First-principles data

GFN1-xTB (tight binding) gives ZrV4N5 (Immm) (remark: doubtful: it relaxed to a cell whose proportions differ from the given one's by over 8%) a cell volume per atom of 8.6 A^3/atom. SevenNet-0 (machine-learned potential) gives Ir$_{2}$YSi$_{2}$ (#139) (external pressure of 6 GPa) a cell volume per atom of 16.1 A^3/atom. Experiment gives Ir2YSi2 (P4/nmm) at ambient pressure a volume of 16.12 Å³/atom (293 K, diffraction). optB88-vdW gives β-disodium disulfide a cell volume per atom of 22.3 A^3/atom. In experiments on NaS (R-3m), the volume is 26.23 Å³/atom (diffraction). MACE-MPA-0 (machine-learned potential) predicts that Nb$_{3}$Zr$_{2}$CN$_{4}$ (#71) ((001) biaxial strain, ε = -1%) has a cell volume per atom of 11.5 A^3/atom. MACE-MPA-0 (machine-learned potential) predicts that NbVO$_{4}$ (#119) ((001) biaxial strain, ε = +0.5%) has a cell volume per atom of 12.9 A^3/atom. GGA-PBEsol predicts that NiCuIrRu (#99) has a cell volume per atom of 12.4 A^3/atom. GGA-PBE predicts that Sc2InN3 (Immm) (-3.6% uniaxial strain along [100]) has a cell volume per atom of 11.8 A^3/atom. PET-MAD-S 1.6+D3(BJ) (machine-learned potential) gives barium diiodide (#164) a cell volume per atom of 50.7 A^3/atom. In experiments on BaI2 (Pnma), the volume is 42.18 Å³/atom (diffraction). LDA+U gives ordered Sn$_{0.5}$Si$_{0.5}$O$_{2}$ (#65) a cell volume per atom of 9.8 A^3/atom. SCAN gives B2 ScAg (Pm-3m) a cell volume per atom of 19.5 A^3/atom. Experiment gives ScAg (Pm-3m) a volume of 19.86 Å³/atom (diffraction). GGA-PBEsol predicts that CdBaOSe (#63) has a cell volume per atom of 22.7 A^3/atom. EAM (force field) gives Cu$_{2}$NiCo (#99) ((001) biaxial strain, ε = -2.4%) a cell volume per atom of 11.2 A^3/atom. MACE-MPA-0 (machine-learned potential) predicts that HfSnSr$_{2}$O$_{6}$ (#123) (external pressure of 8 GPa) has a cell volume per atom of 13.3 A^3/atom. GGA-PBE gives Ti3VC2N2 (R-3m) (+1.6% uniaxial strain along [0001]) a cell volume per atom of 9.7 A^3/atom. WC predicts that rock-salt YTe (Fm-3m) has a cell volume per atom of 28.2 A^3/atom. Measurements on it find a volume of 28.30 Å³/atom (diffraction). r²SCAN gives VZr$_{3}$C$_{4}$ (#221) a cell volume per atom of 12.1 A^3/atom. MACE-MPA-0+D3(BJ) (machine-learned potential) predicts that Cs2PtI6 (Fm-3m) has a cell volume per atom of 41.7 A^3/atom. In the lab, Cs2PtI6 (Fm-3m) shows a volume of 40.73 Å³/atom (diffraction). GGA-PBE gives SnZn$_{2}$GeO$_{6}$ (#146) a cell volume per atom of 11.1 A^3/atom. MACE-MPA-0 (machine-learned potential) predicts that CoMg$_{3}$F$_{8}$ (#65) has a cell volume per atom of 11.6 A^3/atom. SevenNet-0 (machine-learned potential) predicts that NiPtSi$_{2}$ (#31) (under uniaxial strain of +0.5% in the [010] direction) has a cell volume per atom of 13.8 A^3/atom. LAK predicts that InBN$_{2}$ (#115) has a cell volume per atom of 10.3 A^3/atom. r²SCAN predicts that lead nickel tungstate (#225) has a cell volume per atom of 12.5 A^3/atom. SevenNet-l3i5 (machine-learned potential) gives Ni$_{3}$Pt$_{2}$CoSi$_{6}$ (#99) ((001) biaxial strain, ε = -0.5%) a cell volume per atom of 12.4 A^3/atom. PET-MAD-S 1.6 (machine-learned potential) predicts that MoW$_{3}$GeSi$_{7}$ (#8) has a cell volume per atom of 13.5 A^3/atom.